Q: What does HISS give for BaInAlGe₂ (P3m1, #156)?
A: The mean density of states in a window of roughly ±0.2 eV centred on EF is 0.040 states/eV per atom.

Q: What does EAM (force field) give for Ti₃Cu₂ (I4/mmm, #139) (at 2 GPa) (remark: without LO-TO splitting)?
A: The ω_max(Γ) is 294 1/cm.

Task: estimate the HISS result for C15 TaV2 (Fd-3m) (-2% uniaxial strain along [110]).
Answer: mean density of states in a window of roughly ±0.2 eV centred on EF 0.952 states/eV per atom, E_strain 0.034 meV per atom and uniaxial stress (+ tensile, − compressive) -0.908 GPa

Task: estimate the PBEsol result for Ti₄AgC₂Sb (P6̄m2, #187).
Answer: E_form -0.64 eV/atom

Task: estimate the PBEsol result for Zn₂SnGe₂O₈ (C2/m, #12).
Answer: CBM effective mass 0.24 mₑ

Q: What does HSE06 give for Na₂AgCl₃ (Immm, #71) (-2% biaxial strain parallel to (001))?
A: The atomic volume is 21.9 Å3/atom.

Q: What does PBEsol+D3(BJ) give for IO₂F (Cc, #9) (remark: doubtful: this method may have relaxed the cell to another structure than the given one)?
A: The atomic volume is 14.1 Å3/atom.

Task: estimate the r2SCAN+D3(BJ) result for GeSnS₃Se (Pm, #6) (remark: without LO-TO splitting).
Answer: ω_max(Γ) 356 1/cm

Q: What does rVV10 give for tellurantimony (Sb₂Te₃) (+2.4% shear, axes [112̄0] and [0001]) (remark: without LO-TO splitting)?
A: The ω_max(Γ) is 155 1/cm.
When unstrained Sb2Te3 (R-3m) is measured, the highest zone-centre phonon is 166.4 cm⁻¹ (Raman).

Task: estimate the r2SCAN result for K₂CdThTeS₃ (Pm, #6).
Answer: E_form -1.56 eV/atom

Task: estimate the LDA result for Rb₂PdH₆ (Fm3̄m, #225).
Answer: atomic volume 15.7 Å3/atom

Q: What does LAK give for GaSc₂BP₄ (Pm, #6) (remark: doubtful: it includes the strain energy of another functional's geometry)?
A: The E_form is -0.57 eV/atom.